## Al₃P₂As [Imm2]
GFN1-xTB (tight binding) results
shear modulus (Hill average): 35.41 GPa
Young's modulus (Hill average): 90.81 GPa

## SnZnSe₂ [R3̄m]
GGA-PBE results
energy of formation: -0.44 eV per atom

## NaLiTe₂ [P6₃/mmc], -1.5% equibiaxial strain in (0001)
GGA-PBEsol results
remark: doubtful
density of states within about 0.2 eV of the Fermi level: 0.078 states/eV per atom

## YSc2N3 [P-3m1]
MACE-MPA-0+D3(BJ) (machine-learned potential) results
remark: without LO-TO splitting
top optical phonon: 645 cm⁻¹

## B19 WIr
GGA-PBE results
density of states within about 0.2 eV of the Fermi level: 0.607 states/eV per atom

## InGaPAs [Pmm2]
GGA-PBEsol results
transverse speed of sound in a polycrystal: 2.693 km/s
elastic Debye temperature: 309.5 K

## Se₅S [C2]
PBE+rVV10L results
calculated smallest direct gap: 0.727 eV

## CoNi3Ge4 [Pm], -1.2% biaxial strain in the (001) plane
GGA-PBEsol results
longest distance from Ge to its first shell of neighbours: 2.804 Å
strain normal to the (001) plane: 1.436 %

## CoCu [R3̄m]
GGA-PBEsol results
volume: 11.0 Å³ per atom

## B₂CS [R3m], -2.4% equibiaxial strain in (112̄0)
GGA-PBEsol results
calculated smallest direct gap: 2.616 eV

## InGaAs₂ [P3m1]
GGA-PBEsol results
bulk modulus: 60 GPa

## CoPtPdMn [Pmmm], [010] axis strained by -2.4%, remaining dimensions unchanged
GGA-PBE results
net moment: 0.00 μB per atom

## cubic perovskite BaZrO₃, [001] axis strained by +2.25%, remaining dimensions unchanged
r²SCAN results
remark: doubtful
hole mass (harmonic mean over directions): 1.318 m_e

## InP₃O₉ [Cc]
r²SCAN results
volume: 13.3 Å³ per atom
measured: volume = 13.12 Å³/atom (diffraction)

## WTaIrPt [Pmm2], at 12 GPa
GGA-PBE results
density of states within about 0.2 eV of the Fermi level: 0.652 states/eV per atom
mean Fermi velocity: 4.303 10⁵ m/s

## Mo2Te3S, sheet, +4.8% biaxial strain in its plane
optB88-vdW results
energy relative to the unstrained cell: 53.74 meV/atom
mean in-plane stress, positive in tension: 4.638 N/m